According to PBEsol, ordered Cd₀.₂₅Zn₀.₇₅S₀.₇₅Se₀.₂₅ (Amm2, #38) has a direction-averaged hole mass mh (harmonic mean) of 0.324 m₀.

According to WC, NaGaSbH (P6₃mc, #186) (remark: doubtful: it includes the strain energy of another functional's geometry) has a ΔHf of -0.24 eV atom⁻¹.

According to r²SCAN, Be₄MgTe₅ (I4̄m2, #119) has a direction-averaged hole mass mh (harmonic mean) of 0.389 m₀ and a median of the optical transition energies of 5.606 eV.

According to HSE06, CsPdO₆Br (P312, #149) (+2.25% biaxial strain in the (11-20) plane) has a calculated minimum direct band gap of 3.180 eV, an E(ε) − E(0) of 4.847 meV/atom and an average in-plane stress (tensile positive) of 2.301 GPa.

According to MS1, Ag₂GeS₂Te (Imm2, #44) (+4.5% shear strain between [001] and [100]) has a calculated VBM–CBM gap of 0.36 eV.

According to HSE06, NbAs₂ (C2/m, #12) (+2.4% biaxial strain in the (001) plane) has a calculated VBM–CBM gap of 0.00 eV. Experimentally, unstrained NbAs2 (C2/m) has a band gap of 0 eV (a metal, no gap).

According to r²SCAN, Au3Ge (Pmmn) has a D(E) averaged from about 0.4 eV below to about 0.4 eV above EF of 0.257 states/eV per atom.

According to PBEsol, In₂Ga₅P₃As₄ (R3m, #160) (at 3 GPa) has a mean atomic volume of 22.2 Å³ per atom.

At the HSE06 level, BaPb5ZrO8 (Immm) shows a calculated minimum direct band gap of 1.725 eV.

At the SCAN+rVV10 level, MnFeGe (Pmmn, #59) (+2.4% biaxial strain in the (001) plane) shows a net magnetization of 1.76 Bohr magnetons per atom.

At the SCAN+rVV10 level, IrAgZnGa (F4̄3m, #216) (on the lattice of IrRhZnGa) shows a D(E) averaged from about 0.2 eV below to about 0.2 eV above EF of 0.319 states/eV per atom and an average electron speed at the Fermi level of 9.300 10⁵ m/s.

According to vdW-DF-cx, TlGaSSe (P6₃mc, #186) (remark: doubtful: it includes the strain energy of another functional's geometry) has a ΔHf of -0.38 eV atom⁻¹.

According to N12, KAl6 (Pm-3m) has a Poisson's ratio from the Hill-averaged bulk and shear moduli of 0.423.

According to GLLB-SC, tetragonal SrHfO3 (I4/mcm) (remark: doubtful) has a direction-averaged hole mass mh (harmonic mean) of 2.860 m₀.

At the HISS level, NiCu6 (R-3) shows a calculated VBM–CBM gap of 0.00 eV.

According to r²SCAN, Cs₂PtF₅ (P4/mmm, #123) has a D(E) averaged from about 0.2 eV below to about 0.2 eV above EF of 0.061 states/eV per atom.